Nb4AlC3 (P63/mmc): calculated and measured properties

### Shear modulus
| source | value | notes |
|---|---|---|
| AM05 | 158 GPa | calculated |
| GGA-PBE | 148 GPa | calculated |
| GGA-PBEsol | 156 GPa | calculated |
| DFT-LDA | 160 GPa | calculated |
| r2SCAN+rVV10 | 156 GPa | calculated |
| r2SCAN+D3 | 159 GPa | calculated |
| r2SCAN meta-GGA | 154 GPa | calculated |
| vdW-DF3-opt2 | 150 GPa | calculated |
| RPBE | 144 GPa | calculated |
| HSE06 hybrid DFT | 164 GPa | calculated |
| rev-vdW-DF2 | 149 GPa | calculated |
| HSEsol | 169 GPa | calculated |
| vdW-DF2 | 127 GPa | calculated |
| PBE0 | 165 GPa | calculated |
| measured | 127 GPa | 413 MAX phase |

### Lattice constant a
| source | value | notes |
|---|---|---|
| HSEsol | 3.111 Å | calculated |
| BLYP | 3.192 Å | calculated |
| vdW-DF-cx | 3.128 Å | calculated |
| GGA-PBEsol | 3.12 Å | calculated |
| r2SCAN meta-GGA | 3.142 Å | calculated |
| r2SCAN+D3 | 3.13 Å | calculated |
| PBE0 | 3.126 Å | calculated |
| optB88-vdW | 3.153 Å | calculated |
| DFT-LDA | 3.106 Å | calculated |
| r2SCANh | 3.137 Å | calculated |
| rVV10 | 3.168 Å | calculated |
| r2SCAN0 | 3.126 Å | calculated |
| GGA-PBE | 3.146 Å | calculated |
| HSE06+D3 | 3.094 Å | calculated |
| measured | 3.123 Å | 413 MAX phase |
| measured | 3.13 Å | powder, X-ray diffraction |

### Longitudinal speed of sound
| source | value | notes |
|---|---|---|
| r2SCAN meta-GGA | 7.88 km/s | calculated |
| measured | 6611 m/s, or 6.611 km/s | approximate, probably nonstoichiometric |

### Lattice constant c
| source | value | notes |
|---|---|---|
| BLYP | 24.47 Å | calculated |
| r2SCAN meta-GGA | 24.26 Å | calculated |
| PBE+D3 | 24.06 Å | calculated |
| revTPSS | 24.23 Å | calculated |
| PBE0 | 24.12 Å | calculated |
| SCAN | 24.24 Å | calculated |
| GGA-PBE | 24.29 Å | calculated |
| HSE06 hybrid DFT | 24.12 Å | calculated |
| r2SCAN0 | 24.11 Å | calculated |
| AM05 | 24.14 Å | calculated |
| DFT-LDA | 23.96 Å | calculated |
| HSEsol | 24 Å | calculated |
| LAK | 24.48 Å | calculated |
| OFR2 | 24.21 Å | calculated |
| measured | 24.12 Å | - |
| measured | 24.19 Å | 413 MAX, powder |
| measured | 24.109 Å | 413 MAX phase |

### Poisson's ratio
| source | value | notes |
|---|---|---|
| optB88-vdW | 0.227 | calculated |
| OFR2 | 0.228 | calculated |
| HSEsol | 0.22 | calculated |
| r2SCAN meta-GGA | 0.22 | calculated |
| SCAN | 0.223 | calculated |
| revPBE | 0.22 | calculated |
| HSE06 hybrid DFT | 0.22 | calculated |
| revPBE+D3 | 0.22 | calculated |
| GGA-PBEsol | 0.224 | calculated |
| PBE0 | 0.218 | calculated |
| B3LYP | 0.221 | calculated |
| r2SCAN0 | 0.222 | calculated |
| DFT-LDA | 0.226 | calculated |
| GGA-PBE | 0.222 | calculated |
| measured | 0.2 | 413 MAX phase |

### Resistivity at 300 K
| source | value | notes |
|---|---|---|
| r2SCAN meta-GGA | 42 μΩ cm | calculated |
| phonons alone in r2SCAN, at 300 K | 42.42 μΩ cm | calculated |
| measured | 75 μΩ cm | polycrystal, 295 K |

### Density
| source | value | notes |
|---|---|---|
| r2SCAN meta-GGA | 6.95 g/cm³ | calculated |
| GGA-PBEsol | 7.098 g/cm³ | calculated |
| GGA-PBE | 6.935 g/cm³ | calculated |
| r2SCAN+rVV10 | 6.99 g/cm³ | calculated |
| measured | 7.06 g/cm³ | theoretical density from lattice parameters |
| measured | 6.98 g/cm³ | - |
| measured | 7 g/cm³ | 413 MAX phase |
| measured | 6.97 g/cm³ | ceramic |

### Transverse speed of sound
| source | value | notes |
|---|---|---|
| r2SCAN meta-GGA | 4.7 km/s | calculated |
| measured | 4270 m/s, or 4.27 km/s | 413 MAX phase |

### Lattice thermal conductivity at 300 K
| source | value | notes |
|---|---|---|
| r2SCAN meta-GGA | 51 W/(m K) | calculated |
| measured | 3.9 W/(m K) | thermal conductivity, 298 K, lattice part |
| measured | 13.5 W/(m K) | thermal conductivity, Ti4AlN3 type, ceramic, 298 K, total, from linear fit to data |
| measured | 13 W/(m K) | thermal conductivity, 300 K |

### Band gap
| source | value | notes |
|---|---|---|
| revPBE | 0.00 eV | calculated |
| DFT-LDA | 0.00 eV | calculated |
| revTPSS | 0.00 eV | calculated |
| GGA-PBE | 0.00 eV | calculated |
| rev-vdW-DF2 | 0.00 eV | calculated |
| OFR2 | 0.00 eV | calculated |
| HSE06 hybrid DFT | 0.00 eV | calculated |
| GGA-PBEsol | 0.00 eV | calculated |
| WC | 0.00 eV | calculated |
| rSCAN | 0.00 eV | calculated |
| r2SCAN+rVV10 | 0.00 eV | calculated |
| r2SCAN meta-GGA | 0.00 eV | calculated |
| measured | 0 eV | Ti4AlN3 type, metallic, no gap |